First-principles data

BaAg₂As₂ (I4/mmm) / DFT (PBEsol) / atomic volume: 22.6 Å³/atom [experimental value: volume 23.02 Å³/atom (295 K, diffraction)]
NbOBrI2 (C2/m) / mBEEF / m_e*: 2.14 m_e
Sc₂SiS (R-3m) / DFT (PBEsol) / atomic volume: 18.4 Å³/atom
Sr₂Mn₃Bi₂O₂ (I4/mmm), no spin / r2SCAN meta-GGA (remark: doubtful: it includes the strain energy of another functional's geometry) / ΔE vs. FM start: 1623 meV per Mn atom
NbV₇C₈ (P3m1) / DFT (PBEsol) / R at 589 nm: 40.88 % / n at 589 nm: 3.055 / imaginary part of the refractive index at 589 nm: 2.056 / n at 193 nm: 2.118 / imaginary part of the refractive index at 193 nm: 2.799
Cs₂H₂Te (C2/c), +2% biaxial strain in the (010) plane / HSE06 hybrid DFT / maximum first-shell bond length around cesium: 4.748 Å / ε_⊥ (normal to the (010) plane): -2.466 %
HgZn₅S₄Te₂ (R3) / vdW-DF-cx / m_e*: 0.13 m_e
Mg2Sn2STe3 (P4mm) / v2-sregTM (remark: doubtful) / imaginary part of the refractive index at 589 nm: 1.589
Lu₅TiZn₆ (Immm) / MACE-MPA-0 (machine-learned potential) / ΔE_f: -0.29 eV per atom
CsKGe₂H₆ (Pm), on the lattice of RbKGe2H6 / HSE06 hybrid DFT / Debye temperature (elastic): 193.2 K
Ba₂CaS₃ (P-3m1) / DFT-LDA / atomic volume: 27.8 Å³/atom
Au₂Zn₃Ga₃ (R32) / HSE06 hybrid DFT / density of states within about 0.2 eV of the Fermi energy: 0.133 states/eV per atom
InSnSb (R3m) / PET-OMAD-S (machine-learned potential) / wavenumber of the lowest-lying optical phonon at the Brillouin zone centre (negative if imaginary): 43.02 cm-1
Y₃RuSn₃Ge₂ (P-62m), +0.75% uniaxial strain along [1-100] / HSE06 hybrid DFT / computed band-gap energy: 0.00 eV
Rh3Ga (Fm-3m) / MACE-MPA-0 (machine-learned potential) / wavenumber of the lowest-lying optical phonon at the Brillouin zone centre (negative if imaginary): 110.7 cm-1
AgCu₇ (P-6m2), at 6 GPa / r2SCAN meta-GGA / atomic volume: 12.9 Å³/atom